Simulation summary

Compound & Symmetry & Case & Functional & Remark & Result & measured \\
\hline
Fe2P-type Pt2Ge & P-62m & +2.25% uniaxial strain along [1-100] & PET-OMAD-S (machine-learned potential) & - & volume 15.2 Å^3/atom & - \\
ZnCdSnO3 & P4mm, #99 & - & r2SCAN+rVV10 & - & ΔEf -1.13 eV atom⁻¹ & - \\
Zn2Al2O5 & P63/mmc & - & PBEsol+D3(BJ) & - & volume 10.1 Å^3/atom & - \\
PbBi2ZrO6 & R3, #146 & R3 ordering, 20% unlike pairs & HSE06 hybrid DFT & doubtful: it includes the strain energy of another functional's geometry & energy relative to the R3 ordering with 100% unlike pairs 11.53 meV atom⁻¹ & - \\
IrRu2Ni & P-6m2 & - & PET-OMat-S (machine-learned potential) & - & polycrystalline shear modulus in the Voigt-Reuss-Hill approximation 127.8 GPa; isotropic Young's modulus in the Voigt–Reuss–Hill (VRH) scheme 332.0 GPa; elastic stiffness constant C11 476.1 GPa; elastic stiffness constant C12 181.9 GPa; elastic stiffness constant C13 173.3 GPa; elastic stiffness constant C33 473.2 GPa & - \\
Sn2ZrTiO6 & P4mm & - & DFT (PBE) & doubtful: it includes the strain energy of another functional's geometry & ΔEf -2.28 eV atom⁻¹ & - \\
cobaltic fluoride & R-3c, #167 & - & DFT (PBEsol) & - & magnetic moment per atom 0.68 μ_B/atom & - \\
ordered Sn0.25Si0.75 & R3m, #160 & uniaxially strained by +1% along [11-20] & PET-OMAD-S (machine-learned potential) & - & volume 23.4 Å^3/atom & - \\
beta-Zn2P2O7 & C2/m & - & DFT-LDA & - & volume 10.5 Å^3/atom & Zn2P2O7 (C2/c): volume 11.02 Å³/atom (350 K, diffraction) \\
ordered NiGe0.25Si0.75 & P2_1, #4 & - & DFT (PBE) & - & ρ_calc 6.790 g/cm³; average distance from each atom to its closest neighbor 2.384 angstrom; lattice parameter a 6.447 angstrom; cell length b 4.559 angstrom; c-axis length 6.517 angstrom; lattice angle β of the conventional cell 90.38 degrees & - \\
filled skutterudite CeRu4P12 & - & P = 2 GPa & DFT-LDA & - & volume 14.7 Å^3/atom & - \\
Si4C3Ge & P-43m, #215 & - & r2SCAN+rVV10 & - & calculated energy gap 0.00 eV & - \\
CuF & I4/mmm & - & HSE06 hybrid DFT & - & magnetic moment per atom 0.00 μ_B/atom & - \\
AlCu & Pm-3m, #221 & - & DFT (PBEsol) & - & density of electronic states g(E) within roughly 0.2 eV on either side of the Fermi level 0.324 states/eV per atom; mean Fermi velocity ⟨vF⟩ 8.850 10⁵ m/s & - \\
GaAl2Sb3 & I-4m2 & - & r2SCAN meta-GGA & - & calculated energy gap 1.06 eV & - \\
fluorite-type barium dichloride & - & uniaxial [001] strain of +1.5%, laterally clamped & PBE+D3(BJ) & - & effective mass of electrons 0.35 m_e & - \\
LaCuPCl & R3m, #160 & - & PBEsol0 & - & calculated min. direct gap 3.650 eV & - \\
Mg4Fe6O13 & Fmm2, #42 & - & PBE+U & - & lattice parameter a 12.24 angstrom; cell length b 12.25 angstrom; c-axis length 8.635 angstrom & - \\
TlScTe2 & P4/mmm & - & DFT (PBE) & - & volume 28.3 Å^3/atom & - \\
RuRhCo2 & Cmmm & -0.8% biaxial strain in the (001) plane & r2SCAN+rVV10 & - & magnetic moment per atom 1.54 μ_B/atom & - \\
YScNi2Ga10 & Pmmm, #47 & sheared by +4.5% between the [100] and [001] axes & MACE-MPA-0 (machine-learned potential) & - & E_strain 4.356 meV atom⁻¹; shear stress 1.817 GPa & - \\
zinc-blende aluminum monophosphide & - & uniaxial [110] strain of +1.6%, laterally clamped & DFT (PBEsol) & - & softest optical mode frequency at q = 0 (negative if unstable) 424.6 cm-1; mean electronic dielectric constant ε∞ 8.368; n_avg (long-wavelength limit, mean over directions) 2.893 & unstrained AlP (F-43m): electronic permittivity 7.5 (300 K); unstrained AlP (zincblende, F-43m): refractive index 3.1 \\
ordered Sc0.5Al0.5N & R-3m, #166 & - & GW (G0W0 from PBE) & - & calculated energy gap 1.93 eV & - \\
potassium tetrafluoropalladate(II) & P4/mmm, #123 & - & PET-MAD-S 1.6 (machine-learned potential) & - & ΔEf -2.41 eV atom⁻¹ & - \\